Calculated properties

RPBE predicts that rock-salt erbium antimonide (Fm-3m) ((111) biaxial strain, ε = -2%) has a density of electronic states g(E) within roughly 0.2 eV on either side of the Fermi level of 4.076 states/eV per atom, a Fermi-surface average of vF of 0.643 10⁵ m/s, a spin polarization near the Fermi level of -93.28 % and a largest local spin magnetic moment μ_spin of 2.698 Bohr magnetons. In the lab, unstrained ErSb (Fm-3m) shows an ordered moment of 7 μB (for Er). HSEsol gives AuSbO₂ (P4mm) a calculated bandgap of 1.1 eV. PBE predicts that MnCaF₂I₂ (R-3m) has a largest local spin magnetic moment μ_spin of 4.439 Bohr magnetons and a hole conductivity effective mass (directional harmonic mean) of 1.804 m₀. PBE gives TaSbS₅ (I4mm) a density of electronic states g(E) within roughly 0.2 eV on either side of the Fermi level of 0.432 states/eV per atom. GFN1-xTB (tight binding) predicts that a sheet of W2S3Se (+1.5% uniaxial strain along a shortest lattice vector) has an average electron effective mass of 0.40 m₀. HSE06@PBE gives ReSSe (P-1) ((001) biaxial strain, ε = +2%) a calculated bandgap of 1.5 eV. When unstrained ReSSe (alloy, P-1) is measured, the optical gap is 1.39 eV (exciton peak in optical absorption). HSE06 predicts that potassium hexachlorostannate (Fm-3m) (under an applied pressure of 1 GPa) has a calculated minimum direct band gap of 3.646 eV. PBEsol predicts that HfNbO4 (P-4m2) has a volume per atom of 11 Å³/atom. mBJ predicts that lanthanum yttrium oxide (P3m1) (remark: doubtful) has an average electron effective mass of 5.22 m₀. PBEsol gives AlInScN₃ (P3m1) ((0001) biaxial strain, ε = +2%) a strain perpendicular to the (0001) plane of -0.907 %. GW (G₀W₀@PBE) predicts that Al₂InBN₄ (P3m1) has a calculated bandgap of 2.0 eV. PBEsol gives SnMgNa₂ (P6₃/mmc) ((0001)-plane biaxial strain: +3%, cell clamped out of plane) an energy relative to the unstrained structure of 10.81 meV/atom and a mean in-plane stress (negative in compression) of 2.106 GPa.